ZnGeTeO₆ (space group P4₂nm)
functional: r2SCAN
shear modulus of elasticity: 105 GPa
E: 269 GPa

HfTa2B6 (space group C2/m)
functional: PBE
net spin moment: 0.0 μB/atom

NaSnBi (space group P6₃mc)
functional: HSE06
enthalpy of formation: -0.2 eV/atom

Ti4H5 (space group R-3m)
functional: r2SCAN
enthalpy of formation: -0.4 eV/atom

sodium sulfide (space group Pmm2)
functional: r2SCAN
mean atomic volume: 24 A^3/atom
measured: Na2S (Fm-3m): volume = 23.39 Å³/atom (diffraction)

AgGaP2S6 (space group P-31c)
functional: r²SCAN+rVV10
ρ: 3.50 g/cc
decomposition energy (negative if stable): 19 meV/atom
cohesive energy: 3.57 eV/atom

BaPtTe (space group P2₁3)
functional: r2SCAN
enthalpy of formation: -1.1 eV/atom

KAgNi2F6 (space group Fm-3m)
functional: r²SCAN+U fit to orders
spin-wave bandwidth (total-energy mapping method): 74 meV
Weiss temperature θ from a fit to spin-configuration energies: -311 K
spin-wave velocity (total-energy mapping): 25.9 km/s
MFA antiferromagnetic transition temperature T_N by energy-mapping analysis: 290 K

Ta₃As₂Te₂ (space group R3̄m)
functional: r2SCAN
computed bandgap: 0.0 eV

HfCoAs₂ (space group P3̄m1)
functional: r2SCAN
net spin moment: 0.3 μB/atom

barium manganese carbonate (space group R3̄m)
functional: r²SCAN+U
ρ: 4.03 g/cc
decomposition energy (negative if stable): 18 meV/atom

LiSi₂BO₆ (space group C2)
functional: r2SCAN
net spin moment: 0.0 μB/atom

huntite-type YFe3(BO3)4 (space group R32)
functional: r²SCAN+U
net spin moment: 0.0 μB/atom

FePSe3 (space group P-1)
functional: r²SCAN+rVV10
mean atomic volume: 22 A^3/atom
measured: FePSe3 (R3): volume = 22.43 Å³/atom (diffraction)

CaAs (space group P6̄2m)
functional: HSEsol
mean atomic volume: 26 A^3/atom
measured: volume = 26.39 Å³/atom (diffraction)

PbF4 (space group P6222)
functional: r2SCAN
net spin moment: 0.0 μB/atom

La₆N₂TeI₂ (space group C2/m)
functional: r²SCAN+rVV10
mean atomic volume: 28 A^3/atom

NaScTe₂ (space group R3̄m)
functional: r²SCAN+rVV10
net spin moment: 0.0 μB/atom

Pb₂FeCrO₆ (space group R3)
functional: the learned potential PET-OMATPES, at its own relaxed structure and not DFT's
MLIP-relaxed volume: 12.01 A^3/atom
ΔEf (MLIP-only relaxation): -1.540 eV/atom
energy above the convex hull after relaxation with a machine-learned potential alone: 105 meV/atom

NaMn2F5 (space group P-42m)
functional: r2SCAN
ρ: 3.53 g/cc
decomposition energy (negative if stable): 298 meV/atom
cohesive energy: 4.11 eV/atom

BaSr₂F₆ (space group Immm)
functional: PBE0
computed min. direct gap: 9.59 eV
ρ: 4.50 g/cc
decomposition energy (negative if stable): 13 meV/atom

CaLu₂HfO₆ (space group P1̄)
functional: r²SCANh
computed bandgap: 6.3 eV

CaY4ON4 (space group I4/mmm)
functional: r2SCAN
mean atomic volume: 15 A^3/atom

TlBa₂O₃Br (space group P4/nmm)
functional: HSE06
computed min. direct gap: 2.18 eV

NaOs₂O₆ (space group P2₁/m)
functional: r2SCAN
remark: the magnetic order is undecided
net spin moment: 0.0 μB/atom

Na₃Fe₄O₈ (space group R3̄m)
functional: r²SCAN+U
remark: the magnetic order is undecided
net spin moment: 0.7 μB/atom

Sr₄Ta₂O₉ (space group C2/c)
functional: r2SCAN
enthalpy of formation: -3.3 eV/atom

silicon diarsenide (space group I4̄)
functional: r²SCAN+rVV10
mean atomic volume: 22 A^3/atom
measured: SiAs2 (Pa-3): volume = 18.21 Å³/atom (diffraction)

BaCeO3 (space group Pm-3m)
functional: r2SCAN
ρ: 6.16 g/cc
decomposition energy (negative if stable): 48 meV/atom
cohesive energy: 6.29 eV/atom
measured: BaCeO3 (perovskite type, Pnma): density = 6.355 g/cm³ (X-ray cell volume)

LiCa₂Tl (space group Fm3̄m), compare: elements
functional: PBEsol
volume calculated with the PBEsol functional: 27.56 A^3/atom
E_form at the PBEsol level: -0.333 eV/atom

ytterbium telluride (space group F4̄3m)
functional: PBE
ρ: 5.62 g/cc
cohesive energy: 3.29 eV/atom

dinickel boride (space group I4₁/amd)
functional: r2SCAN
mean atomic volume: 10 A^3/atom
measured: Ni2B (I4/mcm): volume = 8.82 Å³/atom (diffraction)